compound & space group & system & functional & remark & average volume per atom [A^3/atom] & experiment \\
\hline
MgCd2HgS4 & I-42m & +1.6% uniaxial strain along [100] & DFT-LDA & - & 24 & - \\
Ba$_{2}$SnTe$_{3}$ & C2/c & under biaxial strain of -0.75% in the (001) plane & r²SCAN & - & 41 & - \\
Ba$_{2}$ScTaO$_{6}$ & Pmm2 & - & GGA-PBEsol & - & 14 & - \\
NiCo$_{2}$Ge$_{2}$ & P4/mbm & under 20 GPa & GGA-PBEsol & - & 11 & - \\
LaAlTeSe & Pm & -1.5% uniaxial strain parallel to [010] & PET-MAD-S 1.6+D3(BJ) (machine-learned potential) & - & 27 & - \\
C$_{4}$H$_{9}$NO$_{4}$Se & Pc & under 2 GPa & r²SCAN+D3(BJ) & - & 9 & - \\
PoAsBr & P3m1 & - & vdW-DF-cx & - & 29 & - \\
monoclinic ScCsH2P2O8 & No. 14 & uniaxial [100] strain of +3% & r²SCAN+D3(BJ) & - & 13 & unstrained ScCsH2P2O8 (P21/c): volume 12.88 Å³/atom (295 K, diffraction) \\
Sn$_{3}$Si$_{3}$C$_{4}$Ge$_{2}$ & Pmm2 & - & SevenNet-0 (machine-learned potential) & - & 17 & - \\
Hf2ZrSn2Se10 & P-3m1 & - & PET-MAD-S 1.6+D3(BJ) (machine-learned potential) & - & 26 & - \\
Ir$_{2}$CoPdSi$_{2}$ & P3m1 & under biaxial strain of -3% in the (0001) plane & HSEsol & doubtful & 13 & - \\
Cs2RbCrF6 & Fm-3m & - & MS-B86bl & - & 21 & - \\
stannite-type CuMn2InSe4 & I-42m & - & MACE-MPA-0 (machine-learned potential) & - & 26 & - \\
In5GaAl2N2P6 & Cm & +1% uniaxial strain along [001] & MACE-MPA-0 (machine-learned potential) & - & 22 & - \\
Sc$_{8}$Pt$_{4}$Cu$_{2}$ZnCd & P2/m & under biaxial strain of -2.4% in the (001) plane & HSE & - & 18 & - \\
moganite (SiO$_{2}$) & - & -1.5% uniaxial strain parallel to [100] & non-SCC DFTB (tight binding) & - & 12 & unstrained SiO2 (C2/c): volume 12.67 Å³/atom (298 K, diffraction) \\